First-principles data

Compound & Space group & System & measured & Theory & Theoretical bandgap energy [eV] \\
\hline
manganese nickel germanide MnNi$_4$Ge & #12 & (100) face, 3.7 Å slab & - & HSEsol & 0.00 \\
cesium lithium cadmium telluride CsLiCdTe$_2$ & #119 & (100) face, 11.5 Å slab & - & HSE06 & 2.19 \\
TiRuAgAl & I-4m2 & - & - & HSE06 & 0.00 \\
P & P-3m1 & sheet, 1 layer & P (black phosphorus, 3 layers, Cmce): optical gap 0.84 eV (few layers, 3 layers, 300 K, photoluminescence) & TASK & 2.67 \\